Simulation summary

Within LDA, ordered KTa0.25Nb0.75N2 (P-4, #81) (remark: doubtful: it includes the strain energy of another functional's geometry) is found to have a heat of formation of -1.08 eV/atom. pyrochlore In2Si2O7 (under 5 GPa pressure) was studied in HSE06, where its V/N equals 9.3 Å³/atom. Experiment gives In2Si2O7 (C2/m) at ambient pressure a volume of 11.89 Å³/atom (300 K, diffraction). Within PBEsol, CaCoNiSi2 (I-4m2, #119) is found to have a V/N of 14.6 Å³/atom. Within PET-OMat-S+D3(BJ) (machine-learned potential), AgNaIn2Te4 (I-4, #82) is found to have a second-order elastic constant C44 of 6.26 GPa, a ν_VRH of 0.428, a longitudinal wave velocity of the polycrystalline aggregate of 2.735 km/s, a transverse acoustic velocity v_T in polycrystalline form of 0.969 km/s and a Debye temperature from elastic constants of 99.81 K.